Computed values

r2SCAN meta-GGA gives VSr2O4F (C2/c, No. 15) a volume of 15.9 Å³ per atom.

r2SCAN+rVV10 gives VF2 (P-3m1) a volume of 12.0 Å³ per atom. In experiments on VF2 (P42/mnm), the volume is 12.44 Å³/atom (diffraction).

r2SCAN meta-GGA predicts that MoNbZrN5 (Pnma, No. 62) has a volume of 12.8 Å³ per atom.

r2SCAN meta-GGA predicts that ZnTa (R-3m, No. 166) has a volume of 15.5 Å³ per atom.

r2SCAN meta-GGA gives germanium(IV) nitride (P-3m1, No. 164) a volume of 11.2 Å³ per atom.

r2SCAN meta-GGA gives Zn2Mg2SiN4 (P-1, No. 2) (treated as non-magnetic) a volume of 11.3 Å³ per atom.

r2SCAN meta-GGA gives Fe3TiAs4 (Pm, No. 6) a volume of 15.4 Å³ per atom.

r2SCAN+rVV10 predicts that Al3NTe3 (C2221, No. 20) has a volume of 26.3 Å³ per atom.

r2SCAN+rVV10 predicts that Bi3Sn2Ag (P21/m, No. 11) has a volume of 30.3 Å³ per atom.

r2SCAN+U gives Ti3Fe4O12 (C2/m, No. 12) a volume of 11.2 Å³ per atom.

r2SCAN+rVV10 gives Ir2SiO7 (R-3m, No. 166) a volume of 12.3 Å³ per atom.

r2SCAN meta-GGA predicts that Al2Mn4VTi (P4/mmm, No. 123) has a volume of 14.0 Å³ per atom.